crystal & space group & system & expt. & method & remark & result \\
\hline
L12-ordered PtFe3 & - & moments aligned in the same direction & PtFe3 (Pm-3m): a = 3.73 Å (diffraction) & GGA-PBEsol & - & a-axis lattice constant 3.672 Å; crystal density 12.16 g/cc; average nearest-neighbor distance ⟨dNN⟩ 2.597 Å \\
BiTe & P6_3/mmc & - & - & GFN1-xTB (tight binding) & - & energy difference ΔE vs. the rock salt (B1) structure 310.3 meV/atom \\
CdPbSeTe & P2/m & - & - & optPBE-vdW & doubtful: it includes the strain energy of another functional's geometry & E_form -0.42 eV atom⁻¹ \\
PbPdTi & F-43m & - & - & DFT-LDA & - & conduction-band effective mass 0.85 m₀ \\
CN & Pnnm & - & - & MACE-MPA-0 (machine-learned potential) & - & Hill shear modulus 238.3 GPa; E_Hill 558.1 GPa; isotropic Poisson ratio (VRH) 0.171; polycrystalline P-wave velocity 13.22 km/s; polycrystalline transverse sound velocity 8.326 km/s; Debye temperature ΘD from the average sound velocity 1478 K \\
FeCo4Ni2 & R3m & - & - & r²SCAN & doubtful: it includes the strain energy of another functional's geometry & E_form 0.02 eV atom⁻¹ \\
FeLaN2 & P3_121 & - & - & HSE & - & magnetic moment per atom 0.75 Bohr magnetons per atom \\
Sn3Pb5O8 & Cm & - & - & evGW0@r2SCAN & - & calculated Eg 2.46 eV \\